Within PW91, ReSSe (R3m) is found to have a calculated VBM–CBM gap of 0.00 eV. In experiments on ReSSe (alloy, P-1), the optical gap is 1.39 eV (exciton peak in optical absorption).
Y3Sc2Ga3N8 (Cm) was studied in DFT-LDA, where its calculated VBM–CBM gap equals 1.38 eV.